Simulation summary

DFT-r2SCAN gives BaGa₂H₂ (space group P3̄m1) a mean atomic volume of 18 Å^3/atom. In the lab, it shows a volume of 17.40 Å³/atom (diffraction). G0W0 with spin-orbit coupling gives BaZrN2 (space group P4/nmm) a calculated electronic band gap of 2.2 eV. Measurements on it find a band gap of 1.97 eV (polycrystal, optical absorption edge).